{"formula": "Cr5Ta", "sg": "P6/mmm", "xc": "r²SCAN", "Debye temperature derived from elastic moduli [K]": 354.2}
{"formula": "ordered Ba0.5Ca0.5Se", "sg": "P63/mmc", "case": "constrained to the BaCaS2 lattice", "xc": "N12", "remark": "without LO-TO splitting", "ω_max(Γ) [cm⁻¹]": 267}
{"formula": "CuPd2Sc3", "sg": "P4/mmm", "xc": "DFT-LDA", "average volume per atom [Å³/atom]": 16.6}
{"formula": "Ag3AsS4", "sg": "Pmn21", "lab value": "volume = 22.33 Å³/atom (diffraction)", "xc": "GGA-PBEsol", "average volume per atom [Å³/atom]": 21.7}
{"formula": "ZnAuNiY", "sg": "R3m", "case": "biaxially strained by +1.5% in the (0001) plane", "xc": "GGA-PBEsol", "electronic density of states near the Fermi level (within about 0.2 eV) [states/eV per atom]": 0.567, "mean Fermi velocity ⟨vF⟩ [10⁵ m/s]": 5.354, "ΔE vs. the undeformed cell [meV atom⁻¹]": 4.171, "direction-averaged in-plane stress σip (positive for tension) [GPa]": 2.373}
{"formula": "ordered BaS0.5Se0.5", "sg": "R3m", "case": "constrained to the Sr2SSe lattice", "xc": "HSE", "calculated smallest direct gap [eV]": 2.996}
{"formula": "BaGa2O4", "sg": "C2", "xc": "GGA-PBEsol", "average distance from Ga to its 4 nearest neighbors [Å]": 1.847}
{"formula": "ordered Na0.5Li0.5S", "sg": "P-6m2", "xc": "HSE", "calculated bandgap energy [eV]": 1.67}
{"formula": "Ti3SeS5", "sg": "R3", "xc": "r²SCAN+D3(BJ)", "lowest optical-branch frequency at the BZ center (negative for an imaginary mode) [cm⁻¹]": 98.93}
{"formula": "SnNI", "sg": "P4/nmm", "xc": "optB88-vdW", "enthalpy of formation [eV/atom]": 0.15}
{"formula": "SbNTe", "sg": "P21/c", "xc": "optB88-vdW", "remark": "doubtful: the cell isn't fully relaxed", "average volume per atom [Å³/atom]": 34.6}
{"formula": "ZnZr2Si", "sg": "P4/mmm", "xc": "r²SCAN", "bulk resistivity × MFP, basal plane [10⁻¹⁶ Ω m²]": 7.568, "ρλ along the c-axis [10⁻¹⁶ Ω m²]": 21.40}
{"formula": "Sn2Cs2BrCl5", "sg": "Cm", "xc": "r²SCAN+rVV10", "enthalpy of formation [eV/atom]": -1.66}
{"formula": "MgSiO3 post-perovskite", "sg": "Cmcm", "case": "shear strain of +3.38% between the [010] and [100] directions", "xc": "PET-OMat-S (machine-learned potential)", "ΔE vs. the undeformed cell [meV atom⁻¹]": 1.727, "stress in shear [GPa]": 1.954}
{"formula": "Sb2Se2Te", "sg": "R-3m", "case": "at 1.5 GPa", "xc": "r²SCAN+D3(BJ)", "remark": "without LO-TO splitting", "ω_max(Γ) [cm⁻¹]": 202}
{"formula": "BiIn4Sb3", "sg": "P-43m", "case": "+0.8% strain applied along the [001] axis", "xc": "GGA-PBEsol", "lowest optical-branch frequency at the BZ center (negative for an imaginary mode) [cm⁻¹]": 29.46}
{"formula": "Li2RbCsTe2", "sg": "P4mm", "case": "constrained to the CsKLi2Te2 lattice", "xc": "GGA-PBEsol", "calculated smallest direct gap [eV]": 2.337}
{"formula": "In3NSb2", "sg": "I-4m2", "xc": "DFT-LDA", "average volume per atom [Å³/atom]": 26.3}
{"formula": "Ga2CuLa", "sg": "R-3m", "xc": "HSE12s", "calculated bandgap energy [eV]": 0.00}
{"formula": "ordered Zn0.5Hg0.5Te", "sg": "P3m1", "case": "biaxially strained by +3% in the (11-20) plane", "xc": "HSE", "average volume per atom [Å³/atom]": 33.4}
{"formula": "InY3N", "sg": "Pm-3m", "xc": "r²SCAN", "bulk modulus B0 [GPa]": 92}
{"formula": "Ge3Si11", "sg": "R3m", "case": "+2.4% uniaxial strain along [1-100], other dimensions held", "xc": "GGA-PBEsol", "calculated smallest direct gap [eV]": 0.888}
{"formula": "NbTlO4", "sg": "P2/c", "xc": "r²SCAN", "static k value": 25.5}
{"formula": "AuMnTiHf", "sg": "P4mm", "xc": "vdW-DF-cx", "remark": "without LO-TO splitting", "ω_max(Γ) [cm⁻¹]": 297}